First-principles data

Experiment gives In (I4/mmm) a volume of 25.49 Å³/atom (diffraction). PET-OMat-S (machine-learned potential) predicts that In [R-3m] has a mean atomic volume of 28.1 Å^3/atom.

PBE+D3(BJ) predicts that Mo2S3Te [Imm2] has an orientationally averaged effective hole mass (harmonic average) of 2.639 mₑ.

DFT (PBE) gives GePb3 [P-4m2] an E_f of 0.27 eV atom⁻¹.

PBE+D3(BJ) gives Ga6TeS2Se3 [P321] ((0001) biaxial strain, ε = -1.2%) a mean atomic volume of 24.2 Å^3/atom.

DFT (LDA) predicts that ScIn3O6 [R32] (R32 site ordering, fraction of unlike pairs = 38%) has a calculated energy gap of 1.87 eV.

PET-MAD-S 1.6 (machine-learned potential) gives AlGe2TaO6 [Fm-3m] (at 8 GPa) a mean atomic volume of 10.9 Å^3/atom.

DFT (r2SCAN) gives InAlPSb [Pmm2] (in the InGaPSb lattice) a lowest zone-center optical phonon frequency (negative if imaginary) of 69.25 cm^-1.

Experiment gives LaMn2Si2 (I4/mmm) a net moment of 0.688 μB/atom (give or take 0.08, the ferromagnetic component of a canted order, at 3 K, by neutron diffraction, on a powder). WC gives LaMn2Si2 [I4/mmm] a net spin moment of 0.71 Bohr magnetons per atom.